Computed values

compound, symmetry, functional, atomic volume [Å³ per atom], expt.
orthorhombic Sc4BiSe3, "Pmmm, #47", DFT (r2SCAN), 22.1, -
ScBe3As3, R-3, r²SCAN+rVV10, 16.4, -
trigonal BaSiTeO6, "P312, #149", r²SCAN+rVV10, 13.8, -
monoclinic cadmium thiogermanate, "Cc, #9", DFT (r2SCAN), 23.8, "volume = 23.06 Å³/atom (293 K, diffraction)"
trigonal Ni3Sr4O9, "P321, #150", DFT (r2SCAN), 12.5, -
Fe7Si4O16, P1, r²SCAN+U, 11.1, -
hexagonal Al72La23Sr, "P-6m2, #187", DFT (r2SCAN), 22.5, -
monoclinic C2Te2F6, "P21/c, #14", r²SCAN+rVV10, 18.0, volume = 19.47 Å³/atom (diffraction)